DFT results

With PBEsol, we obtain for TiZrCN (R3m) a density of states N(E) averaged over approximately E_F ± 0.2 eV of 0.300 states/eV per atom and a mean carrier speed at the Fermi energy of 6.635 10⁵ m/s. Calculations on POCl3 (Pmn21) (under 1.5 GPa pressure) with B3LYP yield a computed E_g of 6.69 eV. With r2SCAN+D3(BJ), we obtain for krypton (Im-3m) a volume per atom of 47.5 Å^3/atom. Calculations on CdHg3Te4 (Pmn21) with GAM yield a heat of formation of -0.13 eV per atom. With optPBE-vdW, we obtain for Al3PtCu4 (P2/m) a density of states N(E) averaged over approximately E_F ± 0.2 eV of 0.296 states/eV per atom. With r2SCAN, we obtain for SnSi2O6 (C222) ((001) in-plane biaxial strain of -2.4%) a largest O–ligand distance in the first coordination shell of 1.613 angstrom and a relative change in the (001) interplanar spacing of 3.122 %. With r2SCAN, we obtain for Fe3CoPt2 (P2/m) ((010) in-plane biaxial strain of -3.6%) a density of states N(E) averaged over approximately E_F ± 0.2 eV of 0.393 states/eV per atom, a spin polarization around the Fermi energy of -39.95 % and a maximum local spin moment of 3.074 μB. With r2SCAN, we obtain for LuSb2O4Cl (P4/mmm) a minimum optical phonon frequency ω_min at the Γ point (imaginary modes negative) of 72.84 1/cm. With GFN1-xTB (tight binding), we obtain for Si2CGe (Pmc21) ((100) biaxial strain, ε_∥ = -1.5%, ε_⊥ = 0) (remark: doubtful: so small a gap may close between the k-points) a computed E_g of 0.05 eV. Calculations on zirconium orthogermanate (Cm) with PBEsol+U yield a computed minimum vertical band gap of 2.783 eV. Calculations on BC8 elemental silicon (uniaxially strained by +1.2% along [001]) with modified Tersoff (force field) yield a strain energy E_s of -0.770 meV/atom and a uniaxial stress (+ tensile, − compressive) of -0.477 GPa. With HSE06, we obtain for ordered HfRhSb0.75As0.25 (P-43m) a density of 11.02 g/cm^3, an average distance from each atom to its closest neighbor of 2.664 angstrom, a cell length a of 6.180 angstrom and a mean distance between the hafnium site and the 4 closest atoms of 2.676 angstrom. With SevenNet-l3i5 (machine-learned potential), we obtain for Hf7Ni6 (R-3m) a Voigt–Reuss–Hill shear modulus of 22.00 GPa, a Hill-averaged Young's modulus of 62.49 GPa, an elastic stiffness coefficient c11 of 196.2 GPa, an elastic stiffness coefficient c12 of 100.5 GPa, an elastic stiffness coefficient c13 of 92.67 GPa and an elastic stiffness coefficient c33 of 216.4 GPa. Calculations on Cr4CoNiB4 (Pmmm) ((100) in-plane biaxial strain of +1%) with PBEsol+DMFT yield a max. long-lived d moment (PM state) of 0.244 μB, a largest instantaneous d-shell magnetic moment of 1.942 μB and an effective mass enhancement of 1.315. Calculations on Al5GaPN2Sb3 (Cm) with LAK yield a density of states N(E) averaged over approximately E_F ± 0.4 eV of 0.081 states/eV per atom. Calculations on Ti3NbMn4 (Pmmm) with r2SCAN yield a density of states N(E) averaged over approximately E_F ± 0.4 eV of 1.081 states/eV per atom and a relative energy E_rel (reference: Fmmm ordering) of 4.529 meV/atom. With PBEsol, we obtain for Na2MnF6 (P-31m) (in the ferromagnetic phase) a volume per atom of 12.5 Å^3/atom. As measured, unstrained SrTiO3 (perovskite, I4/mcm) has a band gap of 3.26 eV (single crystal, 3 K, optical absorption). With AK13, we obtain for tetragonal strontium titanium trioxide (I4/mcm) ((110) biaxial strain, ε_∥ = +1.5%, ε_⊥ = 0) a computed minimum vertical band gap of 2.272 eV. With r2SCAN, we obtain for Rh3Ni5 (I-4m2) a net spin moment of 0.94 μ_B/atom. Calculations on C7H5As (Pc) with HSE06+D3 (remark: doubtful: two programs disagree under rVV10) yield a cell length a of 4.081 angstrom. Calculations on Ga2BN2Sb (P3m1) with rev-vdW-DF2 yield a heat of formation of -0.06 eV per atom. When Ni5Al3 (Cmmm) is measured, the density is 6.7 g/cm³. Calculations on Ni5Al3 (Cmmm) with r2SCAN yield a cell length a of 6.563 angstrom, a length of lattice vector b of 7.401 angstrom, a c lattice constant of 3.732 angstrom, a density of 6.860 g/cm^3 and an average distance from each atom to its closest neighbor of 2.428 angstrom. With r2SCAN, we obtain for Zr5Ni4Al (P4/m) (+1.6% uniaxial strain along [110]) a density of states N(E) averaged over approximately E_F ± 0.2 eV of 0.615 states/eV per atom, a strain energy E_s of 1.770 meV/atom and a uniaxial stress (+ tensile, − compressive) of 2.235 GPa. Calculations on TaAg3 (Pm-3m) with r2SCAN yield a density of states N(E) averaged over approximately E_F ± 0.2 eV of 1.712 states/eV per atom and a mean carrier speed at the Fermi energy of 2.315 10⁵ m/s. Calculations on SrLaVO4 (Cmmm) with HISS (remark: doubtful: it includes the strain energy of another functional's geometry) yield a relative energy E_rel (reference: I4mm ordering) of 0.675 meV/atom. Calculations on CrRuIrGa (R3m) (uniaxially strained by +2% along [1-100]) with r2SCAN yield a strain energy E_s of 6.000 meV/atom and a uniaxial stress (+ tensile, − compressive) of 6.986 GPa. With HSE06, we obtain for Fe14AlGe (Cmmm) a net spin moment of 2.49 μ_B/atom. Calculations on ZrS2I2 (P-1) ((001) in-plane biaxial strain of +1%) with r2SCAN+D3(BJ) yield a volume per atom of 31.4 Å^3/atom. With PBEsol, we obtain for MoAsP (Pca21) a density of states N(E) averaged over approximately E_F ± 0.4 eV of 0.244 states/eV per atom. Calculations on NbPt5Zn2 (I4/mmm) ((001) in-plane biaxial strain of -3%) with MS-PBEl yield a density of states N(E) averaged over approximately E_F ± 0.2 eV of 0.359 states/eV per atom. Calculations on Ga4Al2N5P (Cm) with LAK yield a computed minimum vertical band gap of 0.873 eV. Calculations on Y2TiPd6 (P6/mmm) (constrained to the Y2TiCu6 lattice) with PBEsol+DMFT yield a computed E_g of 0.00 eV.